Computed values

WNbAl6 intermetallic in C2/m, under 8 GPa
functional: CHGNet 0.3.0 (machine-learned potential)
average volume per atom: 14.6 Å3/atom

potassium magnesium antimonide (KMgSb) in P4/nmm, biaxially strained by -1% in the (001) plane
functional: PBE
average volume per atom: 32.2 Å3/atom
measured: unstrained KMgSb (P4/nmm): volume = 31.65 Å³/atom (diffraction)

L21 TaFe2Al
functional: PBEsol
average volume per atom: 12.5 Å3/atom

tantalum vanadium oxide (TaVO5) in I4mm
functional: PBE
average volume per atom: 17.2 Å3/atom
measured: TaVO5 (Pnma): volume = 16.19 Å³/atom (diffraction)

niobium ruthenium silicide (NbRuSi) in F-43m
functional: PBEsol
average volume per atom: 16.7 Å3/atom

SbNbH8 in C2/m
functional: PBE+D3(BJ)
average volume per atom: 7.5 Å3/atom

Al3PAs2 in I-4m2, uniaxial [100] strain of +1.5%
functional: GFN1-xTB (tight binding)
average volume per atom: 21.7 Å3/atom

alpha-SeBr, biaxially strained by -0.8% in the (010) plane
functional: rev-vdW-DF2
average volume per atom: 28.2 Å3/atom
measured: unstrained SeBr (Aea2): volume = 31.48 Å³/atom (diffraction)

ordered In1.5Ga0.5O3 in R3, biaxially strained by -2.4% in the (11-20) plane
functional: PBEsol
average volume per atom: 11.6 Å3/atom

ordered Sc0.5Al0.5N in P3m1
functional: r2SCAN
average volume per atom: 12.3 Å3/atom

SiC in P3m1, under 3 GPa
functional: PBE
average volume per atom: 10.3 Å3/atom
measured: SiC (51-layer polytype, R3m) at ambient pressure: volume = 10.34 Å³/atom (diffraction)

ordered Sn0.375Si0.625 in R3m
functional: PET-OMAD-S (machine-learned potential)
average volume per atom: 25.0 Å3/atom